We ran DFT-PBEsol on wurtzite ZnO (space group P63mc) (-1.5% biaxial strain in the (10-10) plane) (remark: without LO-TO splitting) and found that its top zone-centre optical mode is 535 cm⁻¹. As measured, ZnO (P63mc) has a highest zone-centre phonon of 552 cm⁻¹ (the silent B1 mode, at 10 K, by inelastic neutron scattering, on a single crystal).